{"formula": "HfZrTiO₆ (hafnium zirconium titanium oxide)", "sg": "P3m1", "xc": "SevenNet-0 (machine-learned potential)", "average volume per atom [Å3/atom]": 10.6}
{"formula": "CsCo₃F₁₀ (cesium cobalt fluoride)", "sg": "Pma2", "xc": "r2SCAN", "largest atomic spin magnetic moment [μB]": 3.170}
{"formula": "C7 Si6 Ti1", "sg": "R3m", "case": "under uniaxial strain of -1.5% in the [0001] direction", "xc": "rSCAN", "direction-averaged hole mass m_h (harmonic mean) [m₀]": 2.612}
{"formula": "YTi₃N₄ (yttrium titanium nitride)", "sg": "Pm-3m", "xc": "PBEsol", "remark": "doubtful: it includes the strain energy of another functional's geometry", "E_form [eV/atom]": -1.93}
{"formula": "PtPd2Ni3Si3", "sg": "Pm", "case": "+2% biaxial strain in the (001) plane, other dimensions held", "xc": "optB88-vdW", "density of states N(E) averaged over approximately E_F ± 0.2 eV [states/eV per atom]": 0.265, "energy difference ΔE with respect to the unstrained lattice [meV per atom]": 11.48, "avg. in-plane stress (+ = tension) [GPa]": 6.448}
{"formula": "ordered Mg₀.₅Hg₀.₂₅Zn₀.₂₅S", "sg": "Cm", "xc": "PET-OMat-S (machine-learned potential)", "bulk modulus B [GPa]": 56}
{"formula": "As2 Ga3 P1", "sg": "Cm", "case": "under uniaxial strain of -2.4% in the [001] direction", "xc": "GLLB-SC", "direction-averaged hole mass m_h (harmonic mean) [m₀]": 0.177}
{"formula": "Y2GeSnO7", "sg": "Cm", "case": "-0.75% biaxial strain in the (010) plane", "xc": "PET-OMat-S (machine-learned potential)", "energy difference ΔE with respect to the unstrained lattice [meV per atom]": 0.866, "avg. in-plane stress (+ = tension) [GPa]": -1.198}
{"formula": "Ge1 O16 Ti1 Zr6", "sg": "C2", "case": "(001) plane strained biaxially by -3.6%", "xc": "rigid-ion Morse (force field)", "remark": "doubtful: the cell isn't fully relaxed", "average volume per atom [Å3/atom]": 10.9}
{"formula": "LiMgBO3", "sg": "C2/c", "xc": "r2SCAN+rVV10", "E_form [eV/atom]": -2.70}
{"formula": "Nb5Si3", "sg": "I4/mcm", "case": "on the lattice of Nb5Ge3", "xc": "PBE", "density of states N(E) averaged over approximately E_F ± 0.4 eV [states/eV per atom]": 0.451}
{"formula": "ordered Sc₀.₆Al₀.₂Ga₀.₂N", "sg": "Imm2", "xc": "PBE", "remark": "doubtful", "mean clamped-ion dielectric constant": 9.040, "long-wavelength index of refraction (isotropic average)": 3.007}
{"formula": "Li₆CoMnN₄ (lithium cobalt manganese nitride)", "sg": "I222", "xc": "PET-OMat-S (machine-learned potential)", "min. optical phonon freq. at Γ (imag. as negative) [cm-1]": 117.9}
{"formula": "C1 Na4 O1 Te6", "sg": "P-62m", "xc": "PBE", "average volume per atom [Å3/atom]": 29.6}
{"formula": "HfPtSi", "sg": "F-43m", "experiment": "HfPtSi (Pnma): volume 15.91 Å³/atom (diffraction)", "xc": "PET-MAD-S 1.6 (machine-learned potential)", "average volume per atom [Å3/atom]": 18.6}
{"formula": "CuAu-type In₀.₅Ga₀.₅As", "case": "(001) plane strained biaxially by -0.75%", "xc": "vdW-DF-C09", "remark": "without LO-TO splitting", "highest-frequency Γ mode without LO–TO splitting [cm-1]": 241}
{"formula": "hydrogen chloride (HCl)", "sg": "I4mm", "xc": "rev-vdW-DF2", "computed bandgap energy [eV]": 5.08}
{"formula": "MoNbTe4", "case": "sheet", "xc": "PBE", "E_vac − E_F [eV]": 5.07}
{"formula": "Sr₂NbRuO₆ (strontium niobium ruthenium oxide)", "sg": "P4/mbm", "xc": "r2SCAN", "remark": "doubtful: it includes the strain energy of another functional's geometry", "total energy with respect to the I4/m-ordered phase [meV per atom]": 20.49}
{"formula": "TaMo", "sg": "Cmmm", "case": "+1.5% biaxial strain in the (100) plane", "xc": "PET-OMat-S (machine-learned potential)", "energy difference ΔE with respect to the unstrained lattice [meV per atom]": 7.544, "avg. in-plane stress (+ = tension) [GPa]": 4.732}
{"formula": "Sr₂ScVO₆ (strontium scandium vanadium oxide)", "sg": "P2₁/c", "xc": "PBE+U", "average volume per atom [Å3/atom]": 12.6}
{"formula": "K₅CuSe₃ (potassium copper selenide)", "sg": "P-62m", "xc": "MS2", "remark": "doubtful: it includes the strain energy of another functional's geometry", "E_form [eV/atom]": -0.88}
{"formula": "ZnSnO₂ (zinc tin oxide)", "sg": "P4mm", "xc": "HSE06@PBE", "computed E_g^dir [eV]": 2.527}
{"formula": "C3 Ge3 Si4 Sn2", "sg": "P3m1", "case": "under uniaxial strain of -0.8% in the [1-100] direction", "xc": "rev-vdW-DF2", "mean lateral strain ε_lat [%]": 0.146}